First-principles data

PBE predicts that Sn2GeTe3 (P-3m1) (+0.8% uniaxial strain along [1-100]) has a volume per atom of 30.8 Å³/atom.
SevenNet-l3i5 (machine-learned potential) gives ilmenite-type MnGeO3 (R-3) (at 5 GPa) a volume per atom of 10.6 Å³/atom. Measurements on MnGeO3 (Pbca) at ambient pressure find a volume of 12.07 Å³/atom (diffraction).
PET-OMat-S (machine-learned potential) gives Li2Pb (Fd-3m) a volume per atom of 21.3 Å³/atom.
PBE predicts that zinc-blende ZnS (F-43m) (-0.5% biaxial strain in the (001) plane) has a volume per atom of 20.6 Å³/atom. In the lab, unstrained ZnS (F-43m) shows a volume of 19.09 Å³/atom (diffraction).
LDA predicts that CuAu-ordered GaSb0.5As0.5 (P-4m2) has a volume per atom of 24.8 Å³/atom.
PBEsol predicts that perovskite barium zirconium trisulfide (-1.5% biaxial strain in the (010) plane) has a volume per atom of 24.0 Å³/atom.
revPBE predicts that AgCa2Co (P4/mmm) (-1% biaxial strain in the (001) plane) has a volume per atom of 23.3 Å³/atom.
PBE gives Cd3CuO4 (C2/m) a volume per atom of 12.7 Å³/atom.